First-principles data

tetragonal LaAu₂ZnAl (I4̄m2, #119) by PBEsol+D3 → density of states within about 0.2 eV of the Fermi level 0.675 states/eV per atom
K2ThBr6 (P-31m), +2% uniaxial strain along [11-20], other dimensions held by HSEsol → computed smallest direct gap 5.532 eV
kesterite Cu₂ZnGeTe₄ by BLYP → formation energy -0.26 eV/atom
orthorhombic MnCoPtNi (Pmmm, #47), (001) biaxial strain, ε = -0.75% by PBEsol+DMFT → largest lasting moment of a d shell in the paramagnet 3.669 μB, largest instantaneous moment of a d shell 3.814 μB
monoclinic La₁₀PN (P2/m, #10) by r2SCAN → volume 34.5 Å³/atom
hexagonal CaAg₂Sn₃ (P6/mmm, #191) by PBEsol → lowest optical phonon at the zone centre (negative if imaginary) -34.96 cm⁻¹
Na3ClF2 (P-3m1) by LDA → bulk modulus 46 GPa
trigonal MgHg₂Zn₃Te₆ (P3m1, #156) by r2SCAN → hole mass (harmonic mean over directions) 0.221 m_e
rhombohedral bismuth indate (BiInO₃) (R3c, #161) by LAK (remark: doubtful: it includes the strain energy of another functional's geometry) → formation energy -1.65 eV/atom
Ba2MgCd3Ge4 (C222), -0.5% biaxial strain in the (001) plane by PBEsol → volume 24.0 Å³/atom
CuInTe2 (I-42d) by r2SCAN → volume 30.3 Å³/atom; vs observed: volume 29.33 Å³/atom (diffraction)
orthorhombic tungsten triselenide (WSe₃) (Pbcm, #57) by HSE12 → volume 46.4 Å³/atom
monoclinic NiAgCu₂ (P2/m, #10) by r2SCAN → electron-phonon coupling constant λ 0.114, electrons' mean free path at 300 K 25.95 nm
monoclinic La₂AgAuIn₂Ga₄ (C2, #5), (001) biaxial strain, ε = +0.8% by PET-OMat-S (machine-learned potential) → volume 23.0 Å³/atom
tetragonal NaBaZr₂O₆ (P4/mmm, #123) by r2SCAN → computed band gap 0.00 eV
monoclinic ordered PbSe₀.₂Te₀.₈ (C2/m, #12), (010) biaxial strain, ε = +2% by PBEsol → energy relative to the unstrained cell 6.820 meV/atom, mean in-plane stress, positive in tension 1.638 GPa